Computed values

- CdMg₂ (Cmcm): r2SCAN atomic volume 21.3 Å³/atom
- Cs₂Ge₃O₉Ti (P6₃/m): r²SCAN+rVV10 atomic volume 15.4 Å³/atom; vs experiment: volume 15.46 Å³/atom (diffraction)
- BaP₂Sn₂ (P4₂mc): HSE06 calculated direct band gap 1.64 eV
- CaMnSn (P4/nmm): HSE06 calculated direct band gap 0.48 eV
- Ba2Rh3Pt (R-3m): r²SCAN+rVV10 ΔH_f -0.37 eV/atom
- Ca5Ga3 (I4/mcm): r2SCAN mean imaginary relative permittivity ε″ due to interband transitions in the 800–2500 nm range 25.8, average C_abs/V of a small sphere in water (λ = 700–1350 nm) 7.6 μm² per μm³, average C_abs/V of a small sphere in water (λ = 400–700 nm) 35.2 μm² per μm³
- Ca₃GeSe₄ (Pmn2₁): HSE06 calculated energy gap 1.53 eV
- LiGeSb (F-43m): r²SCAN, for the best-conducting or the mean polarisation lowest plasmon energy (best-conducting or mean polarization) 5.05 eV
- BCo (Pnma): r2SCAN net spin moment 0.00 μB per atom
- MgNi₂Sb₂Ti (I-42d): r²SCAN+rVV10 net spin moment 0.00 μB per atom
- InPb₂SnTe₄ (R-3m): isotropic Eliashberg theory in PBEsol superconducting transition temperature from isotropic Eliashberg theory 2.9 K
- PbGeS3 (Cmc21): r²SCAN+rVV10 atomic volume 25.5 Å³/atom